Calculated properties

r²SCAN predicts that Mn2FeAl (Imm2) has a formation energy of -0.16 eV per atom.
r2SCAN+rVV10 predicts that CrSbSe4 (C2/m) has a formation energy of -0.47 eV per atom.
r²SCAN predicts that CdTiNb2O8 (P2) has a formation energy of -2.75 eV per atom.
In experiments on V6O11 (P-1), the formation enthalpy is -4099 kJ/mol (powder, 298.15 K, combustion calorimetry). r2SCAN+U+rVV10 predicts that Magnéli phase V6O11 has a formation energy of -2.50 eV per atom.
r²SCAN gives FeSi31B16P16 (C2) a formation energy of -0.17 eV per atom.
When Al4C3 (R-3m) is measured, the formation enthalpy is -207.28 kJ/mol (298 K). r2SCAN+rVV10 predicts that rhombohedral Al4C3 has a formation energy of -0.23 eV per atom.
r2SCAN+U gives SrMnP2O7 (P21/c) a formation energy of -2.80 eV per atom.
r²SCAN gives SmScO3 (Ibca) a formation energy of -3.73 eV per atom.
r²SCAN gives CaLa5S8 (I-4) a formation energy of -2.48 eV per atom.
r²SCAN predicts that VO(AsO4) (P21/c) has a formation energy of -1.86 eV per atom.
When PuI3 (Cmcm) is measured, the formation enthalpy is -579.2 kJ/mol (298 K). r2SCAN+rVV10 predicts that PuI3 (Cmcm) has a formation energy of -1.42 eV per atom.
r²SCAN predicts that Pr3Au5In (Amm2) has a formation energy of -0.83 eV per atom.
r²SCAN predicts that Y3ScO6 (R-3) has a formation energy of -3.87 eV per atom.
r2SCANh gives Ca2RuGe2 (C2/m) a formation energy of -0.63 eV per atom.
r2SCAN+rVV10 predicts that defect chalcopyrite CoGa2S4 has a formation energy of -0.74 eV per atom.
r²SCAN predicts that CaYAlO4 (Cmcm) has a formation energy of -3.49 eV per atom.
r²SCAN gives Zr3Sb (I-4) (non-spin-polarized) a formation energy of -0.58 eV per atom.
r²SCAN predicts that Ge2Se3 (P2_1/c) has a formation energy of -0.24 eV per atom.
r²SCAN predicts that Na3Mg2SbS6 (C2/m) has a formation energy of -1.20 eV per atom.
r²SCAN predicts that CaMg4Cu2 (P4_2/mnm) has a formation energy of -0.06 eV per atom.
HSE06 gives Sr6N3Cl2F (P-3m1) a formation energy of -1.61 eV per atom.
r2SCAN+rVV10 gives LaP3O9 (C222_1) a formation energy of -2.76 eV per atom.
Experimentally, SrO2 (I4/mmm) has a formation enthalpy of -633.6 kJ/mol (298 K, Kubaschewski thermochemical tables). r²SCAN predicts that SrO2 (I4/mmm) has a formation energy of -2.09 eV per atom.
r²SCAN gives LuIn3Al8P12 (P1) a formation energy of -0.67 eV per atom.
r2SCAN+rVV10 predicts that brownmillerite Sr2In2O5 (Ima2) has a formation energy of -2.41 eV per atom.
r²SCAN predicts that Ti5VIr6 (Immm) has a formation energy of -0.92 eV per atom.
HSE06 gives monoclinic FeNbO4 (P2/c) a formation energy of -2.34 eV per atom.
HSEsol predicts that SrCa2Sb2 (P-3m1) has a formation energy of -1.19 eV per atom.
r2SCAN+rVV10 gives Bi4InSe7 (P-3m1) a formation energy of -0.44 eV per atom.
r2SCAN+rVV10 gives BiBO3 (P21/c) a formation energy of -2.02 eV per atom.
In experiments on RuS2 (Pa-3), the formation enthalpy is -48.1 kcal/mol (298 K). r²SCAN gives pyrite-type RuS2 (Pa-3) a formation energy of -0.70 eV per atom.
r²SCAN predicts that LaIn17Al6O36 (P1) has a formation energy of -2.26 eV per atom.